{"formula": "tetragonal BaZn2Bi2", "sg": "I4/mmm", "case": "+1.5% [110] uniaxial strain", "xc": "r²SCAN", "near-Fermi-level density of states (DOS, window half-width ≈ 0.2 eV) [states/eV per atom]": 0.234}
{"formula": "tetragonal Na2MoOCl5", "sg": "I4mm", "xc": "LAK", "remark": "doubtful: it includes the strain energy of another functional's geometry", "heat of formation [eV per atom]": -1.69}
{"formula": "rhombohedral FeBi2PbO6", "sg": "R3", "case": "ordered R3 structure with 29% unlike-atom pairs", "xc": "r²SCAN", "heat of formation [eV per atom]": -1.27}
{"formula": "tetragonal U2RuGa8", "sg": "P4/mmm", "xc": "HSE", "remark": "not the ground state; doubtful", "largest on-site spin moment [Bohr magnetons]": 2.349}
{"formula": "stannite Ag2ZnSiSe4", "case": "under biaxial strain of -1.5% in the (001) plane, other dimensions fixed", "xc": "HSE", "theoretical bandgap [eV]": 1.51}
{"formula": "double perovskite Ba2ScTaO6", "sg": "Fm-3m", "xc": "HSE", "density [g/cm³]": 7.115, "nearest-neighbor distance averaged over all atoms [angstrom]": 2.190, "cell parameter a [angstrom]": 8.227, "avg. NN distance at the Sc site (6 neighbors) [angstrom]": 2.120, "experiment": "a = 8.226 Å (powder, synchrotron X-ray diffraction)"}
{"formula": "orthorhombic Nb3W6Ta2Mo", "sg": "Immm", "case": "under 4.5 GPa", "xc": "r2SCAN+SOC", "near-Fermi-level density of states (DOS, window half-width ≈ 0.4 eV) [states/eV per atom]": 0.549}
{"formula": "monoclinic HfZn3AlGa2", "sg": "C2/c", "xc": "HSE", "theoretical bandgap [eV]": 0.00}
{"formula": "monoclinic Sb3N5", "sg": "C2/c", "xc": "GGA-PBEsol", "frequency of the lowest Γ-point optical mode (negative values denote imaginary frequencies) [cm-1]": -216.2}
{"formula": "trigonal RuCu2Al3", "sg": "P-3m1", "xc": "mBEEF", "remark": "doubtful: it includes the strain energy of another functional's geometry", "heat of formation [eV per atom]": -0.52}
{"formula": "fcc nickel", "xc": "GGA-PBEsol", "average volume per atom [Å3/atom]": 10.4, "experiment": "volume 10.94 Å³/atom (293 K, diffraction)"}
{"formula": "triclinic ordered FeCoSi0.25Ge0.75", "sg": "P-1", "xc": "GGA-PBEsol", "magnetic moment [Bohr magnetons per atom]": 0.82}
{"formula": "rhombohedral Bi3InTe6", "sg": "R3m", "xc": "PET-OMAD-S+D3(BJ) (machine-learned potential)", "average volume per atom [Å3/atom]": 30.6}
{"formula": "monoclinic Li7Al3", "sg": "C2/m", "xc": "DFT-LDA", "remark": "doubtful", "near-Fermi-level density of states (DOS, window half-width ≈ 0.2 eV) [states/eV per atom]": 0.280}
{"formula": "rhombohedral Na4AgI5", "sg": "R-3m", "xc": "TASK", "theoretical lowest direct bandgap [eV]": 4.450}
{"formula": "body-centered cubic sodium", "xc": "GGA-PBEsol", "single-crystal elastic constant C44 [GPa]": 6.48, "Poisson's ratio νH in the Hill approximation": 0.338, "experiment": "C44 4.34 GPa (bcc, single crystal, 299 K), Poisson's ratio 0.342 (bcc)"}